Calculated properties

Calculations on Nb3VS6 (P6322) with r²SCAN+rVV10 yield an enthalpy of formation of -1.43 eV per atom.
Calculations on Cs5Al2F11 (P4mm) with r2SCAN meta-GGA yield a theoretical energy band gap of 5.32 eV.
With DFT (PBE), we obtain for YbAuZn (P63/mmc) an enthalpy of formation of -0.63 eV per atom.
Calculations on Zr5Rh3 (P63/mcm) with r2SCAN meta-GGA yield an atomic volume of 19.2 Å³ per atom.
With r2SCAN meta-GGA, we obtain for Mn2SiO6 (P42/mnm) an enthalpy of formation of -2.29 eV per atom.
With r2SCAN meta-GGA, we obtain for RbAg2F5 (Cmmm) an atomic volume of 16.1 Å³ per atom.
Calculations on CrTiF6 (P4/mmm) with r²SCAN+U yield an enthalpy of formation of -3.33 eV per atom.
Calculations on Hf2CuAl3 (R-3m) with r2SCAN meta-GGA yield an enthalpy of formation of -0.50 eV per atom.
Experiment gives BaAu2 (P6/mmm) a volume of 27.44 Å³/atom (diffraction). Calculations on BaAu2 (Fm-3m) with r²SCAN+rVV10 yield an atomic volume of 34.6 Å³ per atom.
With DFT (PBE), we obtain for BaRhSn (P4/nmm) a ρ_calc of 6.73 g/cm3, a formation energy ΔEcp relative to the most competing phases of -39 meV per atom, an atomisation energy per atom of 4.17 eV per atom and a density of states at the Fermi level of 1.01 per eV per atom.
Experimentally, GeI2 (P-3m1) has a formation enthalpy of -92 kJ/mol (298 K). Calculations on 1T-GeI2 (nonmagnetic calculation) with r²SCAN+D4 yield an enthalpy of formation of -0.31 eV per atom.
With DFT (PBE), we obtain for K2PdTe2 (Immm) a net spin moment of 0.00 μB/atom.
Calculations on NiZr2S4 (Cm) with HSE06 hybrid DFT yield a theoretical energy band gap of 0.75 eV.
With r2SCAN meta-GGA, we obtain for K3Cu3Sb2 (R-3m) a ρ_calc of 4.07 g/cm3, a formation energy ΔEcp relative to the most competing phases of 67 meV per atom and an atomisation energy per atom of 2.71 eV per atom.
With r2SCAN meta-GGA, we obtain for UTi2O6 (C2/m) an average discharge voltage to a 0.05 V cutoff vs. Li metal of 0.44 V, a capacity for lithium uptake on discharge to 0.05 V of 686 mAh/g and a volumetric change when discharged against lithium to a 0.05 V cut-off of 65 %.
Calculations on TlAgS (Pnma) with DFT (PBE) yield a ρ_calc of 7.53 g/cm3, a formation energy ΔEcp relative to the most competing phases of 17 meV per atom and an atomisation energy per atom of 2.75 eV per atom.